niobium diphosphide [#12] by PET-MAD-S 1.6 (machine-learned potential) -> volume per atom 16.1 A^3/atom
Zr2Co2In intermetallic [#127] by PBEsol -> volume per atom 16.4 A^3/atom
ordered Hf0.5Ti0.5O2 [#47] by MACE-MPA-0+D3(BJ) (machine-learned potential) -> volume per atom 11.6 A^3/atom
In4GaSb3As2 [#8] by PET-OMat-S (machine-learned potential) -> volume per atom 32.3 A^3/atom
Bi4Sb2Te9 [#8] by PET-MAD-S 1.6+D3(BJ) (machine-learned potential) -> volume per atom 34.3 A^3/atom
ruthenium cobalt iridium silicide (RuCoIr2Si8) [#65] by MACE-MPA-0 (machine-learned potential) -> volume per atom 14.9 A^3/atom
Cs2TiBrI5 [#107] by optB88-vdW -> volume per atom 41.2 A^3/atom
CsRbMnHgF6 [#216] by PBE -> volume per atom 21.7 A^3/atom
ordered W0.875Mo0.125 [#115] by EAM (force field) -> volume per atom 16.6 A^3/atom
L10 PdZn [#123] by PET-MAD-S 1.6 (machine-learned potential) -> volume per atom 13.9 A^3/atom [expt.: volume = 14.06 Å³/atom (diffraction)]
In3SbP2 [#119] by PBE+D3(BJ) -> volume per atom 28.6 A^3/atom
palladium aluminum germanide (Pd4Al3Ge) [#146] by MACE-MPA-0 (machine-learned potential) -> volume per atom 14.8 A^3/atom